Simulation summary

La2CuTiO6 (Pmc21) | HSE06 | volume per atom: 12.4 Å3/atom
Hf4PtSi5 (#12) | r2SCAN | volume per atom: 16.2 Å3/atom
Cs7(CN)Br6 (#8) | diffusion Monte Carlo on cohesion (with LDA's fixed nodes) | diffusion Monte Carlo cohesive energy: 3.48 eV per atom
Mg2VRh5B2 (P4/mbm) | r2SCAN (remark: the magnetic order is undecided) | maximum local magnetic moment: 0.66 μB | magnetic polarization J: 0.00 T | magnitude of the spin polarization at the Fermi level: 0.00 % | ferromagnetic stabilization energy relative to the lowest competing magnetic order: -2 meV per magnetic atom
Sc2RhSb (#225) | r2SCAN | shear elastic modulus: 7 GPa | Young's modulus of elasticity: 22 GPa
CaSnO2 (#14), no spin | r2SCAN | mass density: 4.63 g/cc | atomisation energy per atom: 5.06 eV per atom
TiGe3N5 (#156) | r2SCAN | calculated bandgap energy: 0.93 eV
Ni3TeO6 (Pnnm) | r2SCAN+U | maximum local magnetic moment: 1.71 μB | magnetic polarization J: 0.00 T | ferromagnetic stabilization energy relative to the lowest competing magnetic order: -28.3 meV per magnetic atom; vs observed: Ni3TeO6 (R3): ordered moment 2.03 μB (for Ni, neutron powder diffraction)
Rb6Ba14P6SI14 (#147) | r2SCAN | mass density: 4.09 g/cc | decomposition energy (negative if stable): 7 meV/atom | atomisation energy per atom: 3.58 eV per atom
TlCuFe2Se4 (#144) | HSEsol | magnetization M: 0.00 Bohr magnetons per atom
La2NiO5 (#14) | r2SCAN | volume per atom: 12.4 Å3/atom
CoIrO3 (#12) | r2SCAN+U | mass density: 8.66 g/cc | decomposition energy (negative if stable): 139 meV/atom
Nb4Fe2Ge (#65), j: 0.5, double counting: fixed, bands: r2scan, kelvin: 600 | r2SCAN+DMFT at 600 K with J = 0.5 eV and a fixed double counting, paramagnetic | charge gap of the paramagnetic DMFT solution: 0.0 eV | maximum single-axis long-lived local moment of the paramagnetic phase from DMFT: 0.60 μB | highest DMFT-calculated instantaneous local moment along the quantization axis: 1.75 μB
monoclinic BiMnO3 (#15) | r2SCAN+U | E_form: -1.68 eV per atom
FeRuSi (Pnma) | linear response in PBEsol | electron-phonon coupling constant: 0.28
Bi2Cu2Se5 (#166) | HSE06+D3 | volume per atom: 23.9 Å3/atom
L12 Fe3Pd, u: 7.0, double counting: fixed, bands: r2scan, kelvin: 600 | r2SCAN+DMFT at 600 K with U = 7 eV and a fixed double counting | percentage of magnetic-ion-derived states at the poorer edge of the DMFT gap Eg, reported as 0 if Eg is zero or set by a wide band: 0.00 %
CrTc2O2F7 (#15) | r2SCAN+U | volume per atom: 12.5 Å3/atom
(101)-oriented Bi2TeO6 surface (#64) | r2SCAN | surface energy γ: 0.95 J/m^2
ScNb2N3 (#12), no spin | r2SCAN | E_form: -1.51 eV per atom
MoSeF7 (#164) | r2SCAN+U+rVV10 | volume per atom: 15.8 Å3/atom
HfMnSn2 (#164) | r2SCAN | E_form: -0.07 eV per atom
HgReCl6 (#151) | r2SCAN+rVV10 | E_form: -0.89 eV per atom
Cu2Zn2O3 (#3) | r2SCAN | calculated Eg (direct): 0.24 eV